Simulation summary

AlTaN2O [C2/m], +0.8% biaxial strain in the (001) plane / PBEsol / atomic volume: 12 Å^3/atom
CdHgSSe [P3m1] / RPBE / elastic constant C44: 11.51 GPa / isotropic Poisson ratio (VRH): 0.353 / polycrystalline longitudinal elastic wave velocity vl: 3.186 km s⁻¹ / polycrystalline transverse sound velocity: 1.519 km s⁻¹ / Debye temperature from elastic constants: 163.6 K
Cd2Sn2SSe3 [R3m], +2% biaxial strain in the (10-10) plane, other dimensions held / LDA / ⟨dNN⟩: 2.818 Å / shortest Cd–neighbor distance in the first coordination shell: 2.723 Å / maximum distance from Cd to its first-shell neighbors: 2.869 Å
CuAu-ordered Ga2AsSb, +1% uniaxial strain along [001] / PW91 / elastic strain energy: 0.539 meV per atom / stress along the uniaxial loading direction (positive for tension): 0.636 GPa
TaN [P63/mmc] / PBE / atomic volume: 11 Å^3/atom [measured: volume 9.89 Å³/atom (diffraction)]
wurtzite boron nitride, -0.75% biaxial strain in the (0001) plane / PBE / hole effective mass (harmonic mean over directions): 0.692 m0 / elastic strain energy: 2.303 meV per atom / avg. in-plane stress (+ = tension): -8.123 GPa
CaCdO2 [Pmma], on the lattice of CaPbO2 / PBEsol (remark: doubtful) / near-Fermi-level density of states (DOS, window half-width ≈ 0.4 eV): 0.026 states/eV per atom
NbTi3C4 [Pmmm], -2.4% biaxial strain in the (001) plane / PBEsol / elastic strain energy: 24.99 meV per atom / avg. in-plane stress (+ = tension): -16.20 GPa